r²SCAN+U run on Rb₂CoTe₃O₁₂ [R3̄m, #166] finished: O₂ release energy = 0.91 eV per molecule, first-step weight loss due to O₂ release = 2.0 %
r²SCAN+rVV10 run on Sr3Bi8CdO24 [P-31m] finished: modulus of rigidity (G) = 39 GPa, Young's modulus (Y) = 103 GPa
r2SCAN run on Ba₄NiFeMo₂O₁₂ [P4/mmm, #123] finished: net magnetic moment μ = 0.1 μ_B/atom
r2SCAN run on NiPt₆Al [Fm3̄m, #225] finished: maximum magnetic moment on an individual atom = 1.21 μ_B, volume magnetization μ0M = 0.19 T, absolute value of the spin polarization at EF = 3 %, ferromagnetic stabilization energy relative to the lowest competing magnetic order = 11 meV per magnetic atom
revTPSS run on Cu₃Cd₂Ge [P4₁32, #213] finished: net magnetic moment μ = 0.0 μ_B/atom
r²SCAN (on a learned potential's structures, which DFT didn't relax again where its forces were small, with any size correction from that potential's own relaxations) run on BaSnO₃ [P6₃/mmc, #194], ion: Cu, by: interstitial, directions: 1 finished: diffusion barrier of interstitial copper along the most favourable path = 3.33 eV
HSE06 run on K₃VO₃(O₂) [Cm, #8] finished: calculated E_gap = 4.8 eV
r2SCAN run on Cu₂BeSiTe₃Se [P1, #1] finished: modulus of rigidity (G) = 34 GPa, Young's modulus (Y) = 86 GPa
r2SCAN run on Cu₂NiGe [Pmmn, #59] finished: modulus of rigidity (G) = 53 GPa, Young's modulus (Y) = 144 GPa
HSE06 run on ordered Mg₀.₂Zn₀.₈Te [P3m1, #156] finished: calculated lowest direct bandgap = 2.29 eV, calculated Eg^SOC = 1.98 eV
r²SCAN+rVV10 run on Hf₄Sb₂Te₃S₈ [P3, #143] finished: cell volume per atom = 29 Å3/atom
PBEsol, at the ground state's structure run on BaY2SiO3N2 [Fmmm] finished: estimated energy separation from the Ce³⁺ 5d state to the conduction band minimum = 0.51 eV
PBEsol run on V₅S₈ [C2/m, #12] (remark: the magnetic order is undecided) finished: maximum magnetic moment on an individual atom = 1.27 μ_B, volume magnetization μ0M = 0.00 T, absolute value of the spin polarization at EF = 0.00 %, ferromagnetic stabilization energy relative to the lowest competing magnetic order = -4 meV per magnetic atom; vs experiment: ordered moment 1.5 μB (for V, neutron diffraction)
r2SCAN run on LiInTe₂ [Pna2₁, #33] finished: formation enthalpy = -0.8 eV per atom
r²SCAN+rVV10 run on (As₄S₅)(S₈)₃ [P1, #1] finished: modulus of rigidity (G) = 3 GPa, Young's modulus (Y) = 9 GPa
HSE06 run on La₂S₃ [I4̄2d, #122] finished: calculated E_gap = 2.8 eV; vs experiment: La2S3 (phase not stated): band gap 2.91 eV
r2SCAN run on Mg₂CdB₃₀C₆N₂₄(0001) surface [P3̄, #147] finished: E_surf = 0.1 J/m^2
r²SCAN+rVV10 run on monoclinic Li₂MnO₃ finished: maximum magnetic moment on an individual atom = 2.47 μ_B, volume magnetization μ0M = 0.00 T, ferromagnetic stabilization energy relative to the lowest competing magnetic order = -1 meV per magnetic atom; vs experiment: ordered moment 2.345 μB (for Mn, 6 K, neutron powder diffraction)
r2SCAN run on Sc3Hf4TaN8 [R-3m] finished: cell volume per atom = 11 Å3/atom
r²SCANh run on Zn₂SnSiP₄ [I4̄, #82] finished: calculated E_gap = 2.0 eV
PBEsol run on PdAl₃ [Cmcm, #63] finished: modulus of rigidity (G) = 34 GPa, Young's modulus (Y) = 92 GPa
r2SCAN run on HfZn [R3̄m, #166] finished: crystallographic density Dx = 11.47 g cm⁻³, ΔE vs. competing phases = 14 meV/atom, crystal binding energy relative to isolated atoms = 4.15 eV per atom, D(EF) = 0.60 per eV per atom
r2SCAN run on Hf2Zr5B4N4 [R-3m], (01-18) surface finished: E_surf = 2.5 J/m^2
r2SCAN run on Na₃Ca₂SbO₆ [Fddd, #70] finished: formation enthalpy = -2.3 eV per atom